Computed values

PET-OMat-S (machine-learned potential) run on LiAgScAlS₄ (I4̄) finished: stiffness matrix element C44 = 17.28 GPa, Poisson's ratio νH in the Hill approximation = 0.368, isotropic aggregate VP = 4.732 km/s, polycrystalline shear wave velocity = 2.163 km/s, Debye temperature from elastic constants = 257.8 K
HSE run on SrPb₅Te₆ (C2/m), (001) plane strained biaxially by +3%, remaining dimensions unchanged finished: calculated Eg = 1.55 eV
r²SCAN run on BaIrSiO6 (P312), on the lattice of BaIrGeO6 finished: average distance from each atom to its closest neighbor = 1.936 Å, mean distance d_avg of the 6 nearest atoms from the Si site = 1.818 Å
r²SCAN run on RbAlAsH (P6₃mc) finished: bulk elastic modulus = 38 GPa
GGA-PBEsol run on Zn3SnPb2As3Sb3 (Cm) finished: Debye temperature from elastic constants = 191.4 K
r²SCANh run on Cu₄Sb₄Se₃STe₄ (Pm), -1% isotropic strain within the (001) plane finished: calculated Eg = 0.99 eV
r²SCAN+rVV10 run on Nb3Al2Mo4 (P-3m1) finished: density of electronic states g(E) within roughly 0.2 eV on either side of the Fermi level = 0.588 states/eV per atom
optB88-vdW run on IrAsO₄ (C2/c) (remark: doubtful: it includes the strain energy of another functional's geometry) finished: ΔEf = -1.03 eV/atom
PET-OMAD-S (machine-learned potential) run on CoPO (P2₁3) finished: mean atomic volume = 10.2 Å³ per atom
r²SCAN run on W₂B (I4/mcm), under 3 GPa pressure finished: mean atomic volume = 12.2 Å³ per atom; vs experiment: W2B (I4/mcm) at ambient pressure: volume = 12.26 Å³/atom (diffraction)
GGA-PBEsol run on V3NbRu2 (P4/mmm) finished: stiffness matrix element C33 = 377.7 GPa, stiffness matrix element C44 = 64.49 GPa, Poisson's ratio νH in the Hill approximation = 0.363, isotropic aggregate VP = 6.136 km/s, polycrystalline shear wave velocity = 2.849 km/s, Debye temperature from elastic constants = 398.4 K
PET-OMAD-S (machine-learned potential) run on HgAl4Sb4Te (R3m) finished: bulk elastic modulus = 50 GPa
HSEsol run on ScZrNi₄Al₂ (P6̄m2) finished: calculated Eg = 0.00 eV
mBJ run on In₂Si₂O₇ (C2/m), under 3 GPa pressure (remark: doubtful) finished: hole eff. mass (directional harmonic avg.) = 2.901 mₑ
HLE17 run on W2MnPtNi2 (P4mm) (remark: not the ground state) finished: magnetic moment = 0.67 μB/atom
SevenNet-0+D3(BJ) (machine-learned potential) run on Bi₃Se₃O₂ (I4/mmm) finished: mean atomic volume = 22.4 Å³ per atom